Simulation summary

Q: What does GFN1-xTB (tight binding) give for GaP (under biaxial strain of +0.8% in the (001) plane)?
A: The volume is 22.7 A^3/atom.
As measured, unstrained GaP (F-43m) has a volume of 20.24 Å³/atom (diffraction).

Task: estimate the PBEsol result for AgCuSn₂ [P3̄m1, trigonal].
Answer: mean ρ_0 × λ over crystal directions 10.21 10⁻¹⁶ Ω m², in-plane ρ_0 × λ (⊥ c) 8.992 10⁻¹⁶ Ω m², (ρλ)_c 14.01 10⁻¹⁶ Ω m², ν_H 0.336, polycrystalline P-wave velocity 3.816 km s⁻¹ and transverse wave speed c_T in a polycrystalline solid 1.896 km s⁻¹

Task: estimate the PET-OMAD-S (machine-learned potential) result for ScAl₂Rh [P4/mmm, tetragonal] (remark: doubtful: the cell and its end members may not have kept one structure).
Answer: formation energy referenced to the Pm3̄m phases of ScRh₃ and ScAl₃ -154.5 meV/atom

Q: What does PBEsol give for cubic ZnS (under uniaxial strain of +2% in the [110] direction, other dimensions fixed)?
A: The theoretical min. direct gap is 1.963 eV.
As measured, unstrained ZnS (sphalerite, F-43m) has a band gap of 3.6 eV (at Γ).

Q: What does PBEsol give for L11 PtCu [R3̄m, rhombohedral] (external pressure of 15 GPa)?
A: The volumetric change is -5.509 %.

Task: estimate the PBEsol result for CdZrO₃ [R3̄, rhombohedral].
Answer: incompressibility 149 GPa

Task: estimate the GW (G0W0 from PBE) result for AlAs (lattice parameters set to AlP values).
Answer: theoretical bandgap energy 1.91 eV
In experiments on unstrained AlAs (F-43m), the band gap is 2.16 eV (approximate).

Task: estimate the PBEsol result for ordered Ga₀.₂₅Al₀.₇₅Sb₀.₅As₀.₅ [P4̄m2, tetragonal].
Answer: lowest Γ-point phonon frequency excluding acoustic modes (imaginary reported as negative) 48.80 cm-1

Q: What does PBE+D2 give for α-Mg₃Sb₂ (under biaxial strain of -3% in the (0001) plane)?
A: The theoretical min. direct gap is 1.470 eV.

Task: estimate the PBEsol result for Ca3NSb [Pm-3m].
Answer: incompressibility 63 GPa

Task: estimate the PET-OMat-S (machine-learned potential) result for ordered Mg₀.₅Zn₀.₅O [P3m1, trigonal] (under biaxial strain of +2% in the (0001) plane).
Answer: strain energy 5.577 meV/atom and mean in-plane stress σ_∥ (positive = tensile) 3.500 GPa

Task: estimate the r2SCAN result for cristobalite-type BPO₄ [I4̄, tetragonal] ((001) in-plane biaxial strain of +1.5%, no out-of-plane cell relaxation).
Answer: mean nearest-neighbour distance 1.476 angstrom and shortest O–neighbor distance in the first coordination shell 1.466 angstrom

Task: estimate the PBE result for CrB-type CaSi (external pressure of 4 GPa).
Answer: average DOS within approximately ±0.2 eV of the Fermi level 0.448 states/eV per atom

Task: estimate the WC result for LiBaAs [P6̄m2, hexagonal] (external pressure of 1 GPa).
Answer: CBM effective mass 0.11 m0

Q: What does PBE0 give for GaSb?
A: The theoretical bandgap energy is 1.50 eV.
As measured, GaSb (F-43m) has a band gap of 0.7 eV (zincblende, 300 K).

Q: What does r2SCAN give for tetragonal LaC₂ [I4/mmm, tetragonal]?
A: The lowest Γ-point phonon frequency excluding acoustic modes (imaginary reported as negative) is 281.8 cm-1.

Task: estimate the PBEsol result for AlHfC2 [P-6m2].
Answer: lowest Γ-point phonon frequency excluding acoustic modes (imaginary reported as negative) 198.1 cm-1, phonon-limited basal-plane resistivity at 300 K 60.26 μΩ cm, phonon-induced electrical resistivity in the c direction at 300 K 13.62 μΩ cm and electron mean free path at 300 K 3.471 nm

Task: estimate the LDA result for Mg₄Ni₃AgSb₄ [P4̄3m, cubic] (remark: doubtful).
Answer: average DOS within approximately ±0.4 eV of the Fermi level 0.340 states/eV per atom

Q: What does PET-OMat-S (machine-learned potential) give for CsAu₃Te₂ [P3̄m1, trigonal]?
A: The volume is 39.9 A^3/atom.

Q: What does PBE0@PBE give for rutile GeO2 [P42/mnm] (+3% biaxial strain in the (100) plane)?
A: The theoretical min. direct gap is 3.583 eV.
Experiment gives unstrained GeO2 (rutile, P42/mnm) a band gap of 4.68 eV.

Task: estimate the Tersoff (force field) result for zinc-blende Si₀.₅Ge₀.₅ [F4̄3m, cubic] (under biaxial strain of +1% in the (001) plane).
Answer: strain energy 2.000 meV/atom and mean in-plane stress σ_∥ (positive = tensile) 1.490 GPa

Task: estimate the PBEsol result for ferroelectric LiNbO3 [R3c] (at 8 GPa).
Answer: incompressibility 151 GPa
When LiNbO3 (trigonal, R3c) at ambient pressure is measured, the bulk modulus is 114.9 GPa (single crystal, 293 K, Hill average of single-crystal constants, adiabatic, resonance).

Q: What does PBEsol give for InAlO₃ [R3m, rhombohedral] (under biaxial strain of +1.2% in the (0001) plane)?
A: The polycrystalline shear modulus in the Voigt-Reuss-Hill approximation is 85.87 GPa, the Hill-averaged Young's modulus is 223.2 GPa, the elastic tensor component C11 is 283.4 GPa, the elastic tensor component C12 is 141.1 GPa and the elastic tensor component C13 is 129.1 GPa.

Q: What does HSE03 give for SrSe [Fm3̄m, cubic] (lattice parameters set to SrS values)?
A: The theoretical bandgap energy is 2.50 eV.
Measurements on unstrained SrSe (Fm-3m) find a band gap of 3.81 eV (single crystal, optical spectra).